Simulation summary

InGaO3 (indium gallium oxide) (Pna2_1) | DFT-PBE | mean atomic volume: 11.1 Å3/atom [measured: InGaO3 (P63/mmc): volume = 11.42 Å³/atom (diffraction)]
SiO2 (silica) (I-4) | DFT-PBE | mean atomic volume: 16.5 Å3/atom [measured: SiO2 (P3221): volume = 12.58 Å³/atom (298 K, diffraction)]
ZrOs2 (P63/mmc) | DFT-r2SCAN | mean atomic volume: 16.7 Å3/atom [measured: volume = 16.57 Å³/atom (diffraction)]
KLaSn2O6 (potassium lanthanum tin oxide) (P4/mmm) | SevenNet-0 (machine-learned potential) | mean atomic volume: 13.8 Å3/atom
hexagonal gallium nitride | DFT-PBEsol | mean atomic volume: 11.4 Å3/atom [measured: volume = 11.52 Å³/atom (diffraction)]
ordered CdSe0.5Te0.5 (R3m) | DFT-PBEsol | mean atomic volume: 31.2 Å3/atom
ordered Sc0.5Al0.5N (P4/mmm) | DFT-r2SCAN | mean atomic volume: 10.1 Å3/atom
InN (F-43m) | RPBE | mean atomic volume: 16.4 Å3/atom [measured: InN (P63mc): volume = 15.39 Å³/atom (diffraction)]